Formula	Space group	System	Theory	Remark	Result	experiment
1T-TiSe2	-	-	DFT (LDA)	-	density of electronic states g(E) within roughly 0.2 eV on either side of the Fermi level 0.328 states/eV per atom; Fermi velocity averaged over the Fermi surface 4.244 10⁵ m/s	-
monoclinic Co3PtSiGe	Pm	-	DFT (r2SCAN)	doubtful: it includes the strain energy of another functional's geometry	formation energy per atom -0.2 eV per atom	-
ZnGeO3 ilmenite	-	under biaxial strain of +1% in the (10-10) plane	HSE06@PBE	-	calculated E_gap 3.8 eV	-
NbPt3Se8	P2/m	-	DFT (LDA)	-	volume per atom 21 A^3/atom	-
PbSb2O6-type CaSb2O6	-	under biaxial strain of +0.8% in the (10-10) plane	DFT-PBEsol	-	ΔE vs. the undeformed cell 0.851 meV per atom; average in-plane stress (σxx + σyy)/2 (tensile > 0) 1.353 GPa	-
cubic TiMoCoNi	F-43m	-	RPBE	-	formation energy per atom 0.0 eV per atom	-
orthorhombic InBi	Pmmn	under biaxial strain of -3% in the (001) plane, other dimensions fixed	DFT-PBEsol	without LO-TO splitting	highest optical phonon frequency at Γ 142 cm^-1	-
Cs2SrV4O12	P4/mmm	+3% uniaxial strain along [001], other dimensions held	GLLB-SC	doubtful	reciprocal of the direction-averaged inverse hole effective mass 3.542 m_e	-
cubic Hf4Ni7Ge6	Im-3m	ε_[001] = +0.8%, uniaxial	MACE-MPA-0 (machine-learned potential)	-	volume per atom 15 A^3/atom	-
monoclinic Ga3AlN4	C2/m	in the Sc3AlN4 lattice	hybrid DFT (HSE06)	-	calculated E_gap 1.3 eV	Ga3AlN4 (alloy, P63mc): band gap = 3.95 eV (film, 106 nm, 300 K, spectroscopic ellipsometry)
monoclinic Ba2LaNbO6	C2/m	under biaxial strain of -3% in the (100) plane	DFT-PBEsol	-	volume per atom 15 A^3/atom	unstrained Ba2LaNbO6 (C2/m): volume = 15.61 Å³/atom (300 K, diffraction)
alpha-Ga	-	uniaxially strained by +2% along [010], zero transverse strain	PET-OMat-S (machine-learned potential)	-	ΔE vs. the undeformed cell 2.225 meV per atom; uniaxial stress (tension positive) 1.704 GPa	-
tetragonal BaFI	P4/nmm	in the BaFBr lattice	DFT-PBEsol	-	εs 8	-
tetragonal BaO2	-	ε_[100] = +2%, uniaxial	PET-OMat-S (machine-learned potential)	-	volume per atom 17 A^3/atom	unstrained BaO2 (I4/mmm): volume = 16.33 Å³/atom (diffraction)
hexagonal CdZn2O3	P6_3mc	uniaxially strained by +2.4% along [0001], zero transverse strain	DFT-PBEsol	-	ΔE vs. the undeformed cell 4.878 meV per atom; uniaxial stress (tension positive) 5.005 GPa	-
cubic K2AuInCl6	Fm-3m	-	LAK	-	electron band mass 0.25 m_e	-
zinc-blende GaSb	F-43m	-1.5% uniaxial strain along [111]	rev-vdW-DF2	-	volume per atom 30 A^3/atom	-
GaAlN2	P3m1	-	DFT-PBE	-	elastic stiffness c33 377.9 GPa; elastic stiffness c44 97.07 GPa; ν_VRH 0.243; estimated Vickers hardness (empirical correlation) 17.00 GPa; polycrystalline longitudinal sound velocity 8.494 km/s; transverse sound velocity vt of the polycrystalline aggregate 4.949 km/s	-
tetragonal BaSrZr2O6	P4/mmm	-	RPBE	-	calculated direct gap Eg,dir 3.405 eV	-
monoclinic Pb4SnTe5	C2/m	-	GFN1-xTB (tight binding)	-	Voigt–Reuss–Hill shear modulus 52.49 GPa; Young's modulus (Voigt–Reuss–Hill average) 133.6 GPa	-
monoclinic Co3NiSi8	C2/m	under biaxial strain of +0.8% in the (100) plane	GFN1-xTB (tight binding)	-	ΔE vs. the undeformed cell 1.299 meV per atom; average in-plane stress (σxx + σyy)/2 (tensile > 0) 1.708 GPa	-
rutile TiO2	P4_2/mnm	+5.4% [110]/[001] shear strain	DFT-PBEsol	-	reciprocal of the direction-averaged inverse hole effective mass 3.446 m_e; ΔE vs. the undeformed cell 11.14 meV per atom; shear stress 6.411 GPa	unstrained TiO2 (anatase, I41/amd): hole mass = 0.8 m_e (298 K)
rhombohedral Ga3InN4	R-3m	at 20 gigapascals	DFT (r2SCAN)	-	calculated E_gap 1.5 eV	Ga3InN4 (alloy, P63mc): band gap = 2.55 eV (film, 105 nm, 295 K, optical transmission)
monoclinic CaZrCo4Si4	C2/m	ε_[010] = -0.75%, uniaxial	DFT-PBEsol	-	volume per atom 14 A^3/atom	-